C4H12CuN10O8 (P21/c): theory against experiment

### Volume
| source | value | notes |
|---|---|---|
| r²SCAN+rVV10 | 8.88 Å³/atom | calculated |
| lab | 9.42 Å³/atom | 296 K, diffraction |